Crystal & Space group & expt. & Method & Result \\
\hline
SmAg2In & #225 & volume 21.45 Å³/atom (diffraction) & r²SCAN & atomic volume 22 Å3/atom \\
Li2CdGe & #216 & - & r²SCAN & theoretical bandgap 0.1 eV \\
platinum cobaltate (CoPtO2) & #166 & - & r2SCAN+U & atomic volume 10 Å3/atom \\
Li3Zn3Sb2As & #44 & - & r²SCAN & electron effective mass m* 0.11 m0 \\
K3Bi2(AsO4)3 & #15 & - & r²SCAN & net spin moment 0.0 μ_B/atom \\
CaThN2 & #141 & - & a calculation of effective masses (r2SCAN on HSE06's structure, without spin-orbit coupling) & lowest hole effective mass in any crystal direction 0.67 m0; maximum eigenvalue of the hole effective-mass tensor 4.39 m0; splitting between the top two valence bands at the VBM 0.00 eV; closest approach in energy of the next band to the lowest conduction band in the vicinity of the CBM 1.99 eV; smallest energy separation to the next band among states near the valence band maximum 0.00 eV \\
Y2Pt2Tl & #127 & - & r²SCAN & formation energy per atom -1.1 eV/atom \\
NaLiSn & #194 & - & r2SCAN+rVV10 & minimum plasma energy over polarizations 3.79 eV; α_sol (flat surface) 42 %; localized surface plasmon resonance quality factor −ε1/ε2 at 1064 nm 1.83; R(1064 nm) 72 %; light transmittance τv of a layer of thickness 10 nm under daylight illumination 80 %; reflectance difference between polarizations at 1064 nm 37 points \\
KNaMo2O7 & #4 & - & r2SCAN+rVV10 & net spin moment 0.0 μ_B/atom \\
Ba2PaSbO6 & #146 & - & r²SCAN & net spin moment 0.0 μ_B/atom \\
Ti2InB2 & P-6m2 & - & r²SCAN & net spin moment 0.0 μ_B/atom \\
rutile-type calcium chloride & - & - & r2SCAN+rVV10 & net spin moment 0.0 μ_B/atom \\